DFT results

PBEsol run on Ru5Ir (P-6m2), Ag substituting for Ru (site 2 of 3), 5% Ag finished: lattice constant a = 2.702 Å, lattice constant c = 12.87 Å, mean distance from the doped site to its 12 nearest neighbours = 2.699 Å, change in volume per atom = 0.858 %
r²SCAN+rVV10 run on hexagonal BN (P-6m2) finished: lattice constant a = 2.502 Å, lattice constant c = 6.454 Å; vs experiment: a = 2.504, c = 6.661 Å (α, hexagonal)
PBE run on hexagonal Cu4Zn (P-6m2), Fe_Cu (site 4 of 5), x_Fe = 12.5% finished: lattice constant a = 2.597 Å, lattice constant c = 21.09 Å, mean distance from the doped site to its 12 nearest neighbours = 2.589 Å, change in volume per atom = -0.052 %
PBE run on Mo2Se2TeS, Ta_Mo (next to 2 Mo, 2 S, 3 Se and 1 Te) in a sheet, 1/12 substitution finished: lattice constant a = 6.578 Å, lattice constant b = 6.858 Å, height between the outermost atoms = 3.817 Å, mean distance from the doped site to its 8 nearest neighbours = 2.685 Å, change in area per atom = -0.022 %
PBE run on Fe5Ni (Cmmm) finished: lattice constant a = 4.032 Å, lattice constant b = 8.621 Å, lattice constant c = 4.034 Å, density = 8.002 g/cm³, mean distance to the nearest neighbour = 2.472 Å, shortest distance between two atoms = 2.467 Å
PBEsol run on ReCoP (Pnma) finished: lattice constant a = 5.579 Å, lattice constant b = 3.753 Å, lattice constant c = 6.642 Å, density = 13.19 g/cm³, mean distance to the nearest neighbour = 2.207 Å, shortest distance between two atoms = 2.147 Å
PBE run on rhombohedral RhCo (R-3m) finished: lattice constant a = 2.644 Å, lattice constant c = 12.74 Å, density = 10.45 g/cm³, mean distance to the nearest neighbour = 2.615 Å, shortest distance between two atoms = 2.615 Å
PBE run on Mn2TiSnO6 (R3), In substituting for Ti, 1 in 4 finished: lattice constant a = 5.311 Å, lattice constant c = 14.44 Å, mean distance from the doped site to its 6 nearest neighbours = 2.202 Å, change in volume per atom = 0.811 %
PBE run on spinel CdIn2O4 (Fd-3m) finished: lattice constant a = 9.300 Å, density = 6.706 g/cm³, mean distance to the nearest neighbour = 2.212 Å, mean distance from Cd to its 4 nearest neighbours = 2.224 Å; vs experiment: a = 9.166 Å (diffraction), density = 6.92 g/cm³ (spinel, powder)
PBEsol run on InGaAl2SbAs3 (Pm) finished: lattice constant a = 7.238 Å, lattice constant b = 4.147 Å, lattice constant c = 7.240 Å
LDA run on rhombohedral GeSi2N4 (R3m), Al_Si (6-fold site), 1/8 substitution finished: lattice constant a = 5.558 Å, lattice constant c = 13.73 Å, mean distance from the doped site to its 6 nearest neighbours = 1.955 Å, change in volume per atom = 1.045 %
PBEsol run on rutile GeO2, F_O, doped with 6.25% fluorine and biaxially strained by -1.6% in the (001) plane finished: lattice constant a = 4.359 Å, lattice constant c = 2.988 Å, mean distance from the doped site to its 3 nearest neighbours = 2.049 Å, change in volume per atom = 2.503 %
PBEsol run on monoclinic NaSn2 (C2/m), Pb_Sn (site 2 of 5), 1/16 substitution finished: lattice constant a = 13.45 Å, lattice constant b = 6.907 Å, lattice constant c = 15.43 Å, mean distance from the doped site to its 4 nearest neighbours = 3.004 Å, change in volume per atom = 0.768 %
PBEsol run on monoclinic ZrTiSiGe (P21/m) finished: lattice constant a = 5.204 Å, lattice constant b = 3.708 Å, lattice constant c = 7.292 Å, density = 6.053 g/cm³, mean distance to the nearest neighbour = 2.562 Å, β of the conventional cell = 110.7 °
r2SCAN run on Hf2Zr2C3N (R-3m), Pb substituting for Hf, 1 in 8 finished: lattice constant a = 3.311 Å, lattice constant c = 32.47 Å, mean distance from the doped site to its 6 nearest neighbours = 2.464 Å, change in volume per atom = 2.251 %
r2SCAN run on tetragonal CaLa2S4 (I-42d) finished: lattice constant a = 8.685 Å, lattice constant c = 8.742 Å